Simulation summary

hexagonal potassium borohydride (space group P6₃mc, No. 186) by r2SCAN meta-GGA (remark: without LO-TO splitting) → ω_max(Γ) 2409 cm⁻¹; vs expt.: KBH4 (Fm-3m): highest zone-centre phonon 2312 cm⁻¹ (powder, 295 K, Raman)
orthorhombic thallium lead iodide (space group Cmcm, No. 63) by r²SCAN+rVV10 (remark: without LO-TO splitting) → ω_max(Γ) 110 cm⁻¹
tetragonal ordered Rb₀.₅Na₀.₅MgF₃ (space group I4mm, No. 107) by DFT (PBEsol) (remark: without LO-TO splitting) → ω_max(Γ) 489 cm⁻¹
rhombohedral Bi₂PbPo₂Te₂ (space group R-3m, No. 166) by r²SCAN+rVV10 (remark: without LO-TO splitting) → ω_max(Γ) 130 cm⁻¹
monoclinic Li₂O₆TiW (space group Pc, No. 7) by r2SCAN meta-GGA (remark: without LO-TO splitting) → ω_max(Γ) 865 cm⁻¹
orthorhombic yttrium metaborate (space group Pca2₁, No. 29) by r²SCAN+rVV10 (remark: without LO-TO splitting) → ω_max(Γ) 1336 cm⁻¹
hexagonal C₃GaN₆Sc (space group P-6c2, No. 188) by r2SCAN meta-GGA (remark: without LO-TO splitting) → ω_max(Γ) 2284 cm⁻¹
K2ScReO6 (space group Fm-3m) by r2SCAN meta-GGA (remark: without LO-TO splitting) → ω_max(Γ) 894 cm⁻¹
perovskite-type rubidium niobate (space group Amm2, No. 38) by HSE06 hybrid DFT (remark: without LO-TO splitting) → ω_max(Γ) 693 cm⁻¹
trigonal lithium tetrafluoroborate (space group P3₁21, No. 152) by r2SCAN meta-GGA (remark: without LO-TO splitting) → ω_max(Γ) 1145 cm⁻¹
Na2SiAs2 (space group Ibam) by r²SCAN+rVV10 (remark: without LO-TO splitting) → ω_max(Γ) 429 cm⁻¹
Bi2S3 (space group R-3m) by r²SCAN+D4 (remark: without LO-TO splitting) → ω_max(Γ) 268 cm⁻¹
triclinic AsN₃O₄Y₂ (space group P-1, No. 2) by r²SCAN+rVV10 (remark: without LO-TO splitting) → ω_max(Γ) 2224 cm⁻¹
monoclinic F₆LuNa₃ (space group Cm, No. 8) by r²SCAN+rVV10 (remark: without LO-TO splitting) → ω_max(Γ) 439 cm⁻¹
tetragonal barium chloride (space group P4/nmm, No. 129) by r2SCAN meta-GGA (remark: without LO-TO splitting) → ω_max(Γ) 215 cm⁻¹
monoclinic ordered CsSn₀.₅Ge₀.₅Br₃ (space group Cm, No. 8) by r²SCAN+rVV10 (remark: without LO-TO splitting) → ω_max(Γ) 176 cm⁻¹